CuZn2Al in I-4m2 by rVV10 -> volume 14.5 Å³ per atom
AgIn2AsS2 in I-4m2 by PET-MAD-S 1.6 (machine-learned potential) -> volume 25.9 Å³ per atom
Ti2S2SeTe in P3m1 by rVV10 -> volume 22.2 Å³ per atom
Nb5Ga in P2/m, uniaxial strain ε = +1.5% along [100] by MACE-MPA-0 (machine-learned potential) -> volume 17.7 Å³ per atom
Cd6S5Se in R3m by PBEsol -> volume 25.2 Å³ per atom
Lu3ScB8 in P6/mmm, (11-20) biaxial strain, ε = -1% by HSE06 -> volume 10.7 Å³ per atom
Ga2GeS in I-42d by MACE-MPA-0 (machine-learned potential) -> volume 22.8 Å³ per atom
Ag2Al in I4/mmm by SevenNet-0 (machine-learned potential) -> volume 17.0 Å³ per atom
TiGeTe4 in P21212 by MACE-MPA-0 (machine-learned potential) -> volume 28.7 Å³ per atom
MgAg2Al2 in C2/m, (001) biaxial strain, ε = +3.6% by HSE06 -> volume 18.4 Å³ per atom
Li2InAsS4 in I-42m by PBEsol -> volume 20.6 Å³ per atom
In2AlGaP2Sb2 in Cm, (010) biaxial strain, ε = -0.8% by PBEsol -> volume 26.5 Å³ per atom
NaS (disodium disulfide) in R3m by HSE06 -> volume 22.8 Å³ per atom [expt.: NaS (R-3m): volume 26.23 Å³/atom (diffraction)]
cubic cadmium monosulfide in F-43m, uniaxial strain ε = +1.5% along [111] by vdW-DF2 -> volume 28.2 Å³ per atom [expt.: unstrained CdS (F-43m): volume 24.81 Å³/atom (diffraction)]
rhombohedral perovskite potassium metaniobate, uniaxial strain ε = +1.5% along [1-100] by PET-OMAD-S+D3(BJ) (machine-learned potential) -> volume 12.6 Å³ per atom [expt.: unstrained KNbO3 (P4mm): volume 12.98 Å³/atom (diffraction)]
half-Heusler TiCoSb in F-43m, -3% uniaxial strain along [110] by rSCAN -> volume 16.5 Å³ per atom